Calculated properties

DFT (PBE) predicts that Li₂KAgF₄ (space group I4̄) (remark: doubtful: the cell and its end members may not have kept one structure) has an energy of mixing from LiAgF2 and LiKF2 in the I-42d structure of 3.470 meV/atom.
PBE+U+D3(BJ) predicts that the (111) surface of Cu2O (space group Pn-3m) (7.3 Å film) (remark: doubtful: it includes the strain energy of another functional's geometry) has a surface energy of 1.32 J/m².
DFT (r2SCAN) gives the (110) surface of AlN (space group F-43m) (6.2 Å film) an electron affinity of 2.90 eV. When AlN (P63mc) is measured, the electron affinity is 1.9 eV.
HSE06@PBE gives Sr₂ZrSnO₆ (space group P4/mmm) a computed band gap of 5.45 eV.
DFT (PBEsol) predicts that a (100) slab of Nb₃MoCN₂ (space group I4mm) (4.4 Å film) has a surface energy of 1.63 J/m².
DFT (LDA) predicts that a two-dimensional structure of HgGeBr₅Cl (remark: doubtful: it includes the strain energy of another functional's geometry) has an energy of mixing from HgGeCl6 and HgGeBr6 as such sheets of -1.079 meV/atom.
HSE06@PBE predicts that a sheet of CdTeMoO6 (space group P-421m) (1 layer) has an ionization potential of 8.87 eV.
DFT (LDA) predicts that a (0001) slab of α-quartz germanium dioxide (9.4 Å film) has a surface energy of 1.15 J/m².
DFT (r2SCAN) predicts that a (112̄0) slab of Ti₂VCN₂ (space group P3m1) (4.4 Å film) has a work function of 3.60 eV.
DFT (LDA) gives Sb_Ge (site 1 of 2) in HfZrGe₂O₈ (space group I4̄m2) (1 in 6) (remark: doubtful) a net spin moment of the cell of 0.029 μB and a largest spin moment on one atom of 0.005 μB.
rSCAN gives Sn2Ge4SeSTe4 (space group Pm) (remark: doubtful: it includes the strain energy of another functional's geometry) an energy of mixing from SnGe2SeTe2 and SnGe2STe2 in the P3m1 structure of -0.041 meV/atom.
DFT (r2SCAN) predicts that S_Se in ordered GaTe₀.₇₅Se₀.₂₅ (space group P3m1) (1 in 4) (remark: doubtful: it includes the strain energy of another functional's geometry) has a substitution energy of 0.04 eV.
AM05 predicts that V_Si[0] (site 1 of 9) in ordered Ge₀.₁Si₀.₉ (space group Cm) (30-atom cell, Ge-rich) (remark: doubtful: it includes the strain energy of another functional's geometry) has a formation energy of 2.89 eV.
DFT (r2SCAN) predicts that Al_Mo in MoRe₃S₄Te₄ (space group R3m) (1 in 4) has a substitution energy of 1.22 eV.
hybrid DFT (HSE06) gives MoSSe (space group P3̄m1) a computed band gap of 1.09 eV. Experiment gives MoSSe (Janus 1H monolayer, P3m1) an optical gap of 1.75 eV (monolayer, 77 K, photoluminescence).
PBE+D3(BJ) gives a two-dimensional structure of PdTa₂S₅Se (space group Cm) (2 layers) (remark: doubtful) a work function of 5.43 eV.
rVV10 predicts that a neutral Bi-on-Ge antisite in GeBi2Te4 (space group R-3m) (28-atom cell) has a mean outward shift of the defect site's first shell of neighbours of 0.112 Å and a largest shift of a host atom of 0.178 Å.
Stillinger-Weber (force field) predicts that zinc-blende cadmium sulfide has a longitudinal speed of sound in a polycrystal of 4.913 km/s, a transverse speed of sound in a polycrystal of 2.937 km/s and an elastic Debye temperature of 331.6 K. In experiments on CdS (P63mc), the longitudinal speed of sound is 4.47 km/s. In experiments on CdS (hexagonal, point group 6mm, P63mc), the transverse speed of sound is 1800 m/s (single crystal, shear mode). In experiments on CdS (wurtzite, P63mc), the Debye temperature is 219 K (0 K).
DFT (PBEsol) gives Bi₂MnAlO₆ (space group R3) (remark: doubtful) a density of states within about 0.4 eV of the Fermi level of 0.222 states/eV per atom and a spin polarisation near the Fermi level of 98.21 %.
DFT (LDA) gives the (0001) surface of Au3Mg2 (space group P-3m1) (16.8 Å film) (remark: doubtful) a density of states within about 0.2 eV of the Fermi level of 0.348 states/eV per atom.
DFT (LDA) predicts that Wᵢ[0] in alpha-tungsten trioxide (space group P4/nmm) (32-atom cell) has a computed widest gap near the Fermi level of 0.699 eV and a computed gap between filled and empty levels of 0.000 eV. When WO3 (P21/c) is measured, the band gap is 2.8 eV (n-type).
MACE-MPA-0+D3(BJ) (machine-learned potential) gives NaLaHfZrO₆ (space group I4̄) (remark: doubtful: the cell and its end members may not have kept one structure) an energy of mixing from NaLaHf2O6 and NaLaZr2O6 in the I-42m structure of 0.372 meV/atom.
DFT (PBEsol) predicts that a (100) slab of TiPtSi₂ (space group Pmn2₁) (4.0 Å film) has a density of states within about 0.2 eV of the Fermi level of 0.608 states/eV per atom.
DFT (PBEsol) gives a (010) slab of ordered WGe₀.₅Si₁.₅ (space group Amm2) (9.1 Å film) a surface energy of 2.34 J/m².